First-principles data

| formula | space group | system | expt. | theory | remark | calculated VBM–CBM gap [eV] |
|---|---|---|---|---|---|---|
| RuNi | R-3m | - | - | DFT-HSE06 | - | 0.00 |
| ZnHfN2 | P3m1 | - | - | HISS | - | 3.94 |
| Ti4Ru | R-3m | - | - | HISS | - | 0.00 |
| orthorhombic ordered Hf0.5Zr0.5TaSi | Fmm2, no. 42 | - | - | DFT-HSE06 | - | 0.00 |
| hexagonal Ba2Zn3Si | P-6m2, no. 187 | - | - | DFT-HSE06 | - | 0.00 |
| trigonal ordered Al0.5In0.5AgO2 | P-3m1, no. 164 | at the lattice parameters of ScAg2InO4 | - | DFT-HSE06 | - | 1.94 |
| monoclinic CaGaH5 | P21, no. 4 | - | - | DFT-r2SCAN | - | 2.88 |
| orthorhombic AcAg2BS4 | I222, no. 23 | -2.4% [100] uniaxial strain | - | DFT-PBEsol | - | 0.46 |
| trigonal Sc2InN3 | P-3m1, no. 164 | +1% [0001] uniaxial strain | - | LMBJ | - | 1.94 |
| rhombohedral ordered Ga0.6Al0.4P0.8Sb0.2 | R3m, no. 160 | - | - | TM | doubtful: the cell isn't fully relaxed | 0.00 |
| CdY2PbO6 | R3 | - | - | DFT-HSE06 | - | 2.95 |
| cubic TiIrSb | F-43m, no. 216 | at the lattice parameters of TiIrBi | unstrained TiIrSb (F-43m): optical gap 2.4 eV (diffuse reflectance) | DFT-HSE06 | - | 1.67 |
| orthorhombic Li3TaSe2Te2 | Cmm2, no. 35 | -0.75% [010] uniaxial strain | - | DD-r²SCANH | - | 3.80 |
| Ba2ZrPdO6 | Fm-3m | - | - | BEEF-vdW | - | 0.97 |
| rhombohedral K3Au3P2 | R-3m, no. 166 | - | - | DFT (LDA) | - | 1.04 |
| tetragonal VNbWC3 | I4mm, no. 107 | +0.5% [100] uniaxial strain | - | DFT-PBEsol | - | 0.00 |